With PET-OMAD-S (machine-learned potential), we obtain for YB2C2 (P4/mbm, #127) (remark: without LO-TO splitting) a top zone-centre optical mode of 1340 cm^-1. Calculations on GaBAsSb (R3m, #160) with LDA (remark: without LO-TO splitting) yield a top zone-centre optical mode of 619 cm^-1. Calculations on NiSi3P4 (I-42m, #121) (biaxially strained by +2% in the (001) plane) with PBEsol (remark: without LO-TO splitting) yield a top zone-centre optical mode of 483 cm^-1. Calculations on mixed-valence perovskite CsAuBr3 with PBEsol (remark: without LO-TO splitting) yield a top zone-centre optical mode of 236 cm^-1. With r²SCAN, we obtain for In2GaN3 (Immm, #71) (remark: without LO-TO splitting) a top zone-centre optical mode of 560 cm^-1. With PBEsol, we obtain for cubic ReO3 (Pm-3m) (at 5 GPa) (remark: without LO-TO splitting) a top zone-centre optical mode of 753 cm^-1. Calculations on InGa2AlAs4 (P-42m, #111) with PET-OMAD-S (machine-learned potential) (remark: without LO-TO splitting) yield a top zone-centre optical mode of 338 cm^-1. As measured, CdTe (F-43m) at ambient pressure has a highest zone-centre phonon of 141 cm⁻¹ (Raman scattering). Calculations on CdTe (at p = 8 GPa) with PBEsol (remark: without LO-TO splitting) yield a top zone-centre optical mode of 180 cm^-1. Calculations on VWCN (R3m) with PET-MAD-S 1.6 (machine-learned potential) (remark: without LO-TO splitting) yield a top zone-centre optical mode of 711 cm^-1. With r²SCAN, we obtain for ZrTi2TaN4 (P4mm, #99) (remark: without LO-TO splitting) a top zone-centre optical mode of 616 cm^-1. With PBEsol, we obtain for WVC2 (R3m, #160) (remark: without LO-TO splitting) a top zone-centre optical mode of 659 cm^-1. With PBEsol, we obtain for CsCl-type LaCd (Pm-3m, #221) (remark: without LO-TO splitting) a top zone-centre optical mode of 104 cm^-1. Calculations on gamma-MgAgSb with PBEsol (remark: without LO-TO splitting) yield a top zone-centre optical mode of 180 cm^-1. Calculations on NaTlO2 (R-3m) (at 3 GPa) with PBEsol (remark: without LO-TO splitting) yield a top zone-centre optical mode of 435 cm^-1. Calculations on delta-Pd2Al3 with PBEsol (remark: without LO-TO splitting) yield a top zone-centre optical mode of 339 cm^-1. With PBEsol, we obtain for rock salt TiC (at p = 9 GPa) (remark: without LO-TO splitting) a top zone-centre optical mode of 572 cm^-1.